[PET-OMat-S (machine-learned potential)] A-type Tb2O3: average volume per atom = 14.0 Å3/atom; vs expt.: Tb2O3 (C2/m): volume = 14.19 Å³/atom (diffraction)
[r2SCAN] FeCo2Sn (P4/mmm), -1.6% (001) biaxial strain: average volume per atom = 13.2 Å3/atom
[PBEsol] Nb5Te4 (I4/m), uniaxially strained by +1% along [001]: average volume per atom = 21.2 Å3/atom; vs expt.: unstrained Nb5Te4 (I4/m): volume = 21.63 Å³/atom (diffraction)
[PBEsol] HfCoAl5 (P4/mmm): average volume per atom = 15.7 Å3/atom
[PBEsol] TiNbSi4 (F222): average volume per atom = 14.1 Å3/atom
[r2SCAN] Sn8GePb7 (P-4), -0.8% (110) biaxial strain: average volume per atom = 37.0 Å3/atom
[AM05] VNiSi (P63/mmc): average volume per atom = 11.7 Å3/atom
[PBEsol] La2Ir5PtCd (Cm), under 5 GPa: average volume per atom = 18.4 Å3/atom
[PBEsol] Pb2GeS4 (P21/m): average volume per atom = 24.0 Å3/atom; vs expt.: Pb2GeS4 (P21/c): volume = 25.22 Å³/atom (diffraction)
[MEAM (force field)] TiAl3-type VPt3, -1.2% (001) biaxial strain: average volume per atom = 14.3 Å3/atom; vs expt.: unstrained VPt3 (I4/mmm): volume = 14.58 Å³/atom (diffraction)
[MACE-MPA-0+D3(BJ) (machine-learned potential)] CsAuSe2 (P4/mbm), at 0.5 GPa: average volume per atom = 31.6 Å3/atom
[MACE-MPA-0 (machine-learned potential)] Mn2GeSe4 (I-42m), uniaxially strained by -0.8% along [001]: average volume per atom = 26.4 Å3/atom; vs expt.: unstrained Mn2GeSe4 (Pnma): volume = 23.35 Å³/atom (diffraction)
[PBEsol] ZrSi2 (P6422): average volume per atom = 16.3 Å3/atom; vs expt.: ZrSi2 (Cmcm): volume = 16.79 Å³/atom (diffraction)
[r2SCAN] Au8Ag (I4/mmm): average volume per atom = 17.7 Å3/atom
[r2SCAN] CuInSn6 (R-3), uniaxially strained by -1.2% along [1-100]: average volume per atom = 25.9 Å3/atom
[GAM] Sr2IrPt3Al4 (P-4m2): average volume per atom = 19.8 Å3/atom
[PET-MAD-S 1.6 (machine-learned potential)] Li7Al3 (C2/m): average volume per atom = 16.4 Å3/atom
[PET-OMat-S (machine-learned potential)] Ta6PdGa (Pm-3): average volume per atom = 17.4 Å3/atom
[SevenNet-l3i5 (machine-learned potential)] LaCuSb2O7Cl (P4/mmm), under 6 GPa: average volume per atom = 14.5 Å3/atom
[PBEsol] AuBiTe (C2/c) (remark: doubtful: it relaxed to a cell whose proportions differ from the given one's by over 8%): average volume per atom = 27.2 Å3/atom
[PBEsol] Ba2Bi2S7 (Imma): average volume per atom = 27.6 Å3/atom
[PBEsol] RhCo3C (Pm-3m): average volume per atom = 10.4 Å3/atom
[rev-vdW-DF2] GeBi2Sb2Te7 (P-3m1), -1.5% uniaxial strain along [11-20]: average volume per atom = 32.3 Å3/atom
[r2SCAN] α′-Ag3In (Pm-3m), uniaxially strained by +3.6% along [111]: average volume per atom = 18.7 Å3/atom; vs expt.: unstrained Ag3In (Pm-3m): volume = 17.79 Å³/atom (diffraction)
[PBEsol] Zr2TiPd2Ni2As4 (Pm), +1.5% (001) biaxial strain: average volume per atom = 16.5 Å3/atom
[r²SCAN+rVV10] Ta2Sn3S6Se4 (P3m1), under 0.5 GPa: average volume per atom = 22.5 Å3/atom
[PET-OMAD-S+D3(BJ) (machine-learned potential)] InS (P63/mmc): average volume per atom = 24.7 Å3/atom; vs expt.: InS (Pnnm): volume = 23.29 Å³/atom (diffraction)
[r2SCAN] HfZrO4 (I41/a): average volume per atom = 11.1 Å3/atom
[PET-OMat-S (machine-learned potential)] HfNb2P (Cmcm), +1.5% biaxial strain in the (001) plane: average volume per atom = 17.9 Å3/atom
[r2SCAN] SnSi2 (Pm): average volume per atom = 24.6 Å3/atom
[PBEsol] Ca2CuO3 (Immm): average volume per atom = 12.3 Å3/atom; vs expt.: volume = 12.56 Å³/atom (diffraction)
[LDA] Ne (Fm-3m), at 4 GPa: average volume per atom = 11.6 Å3/atom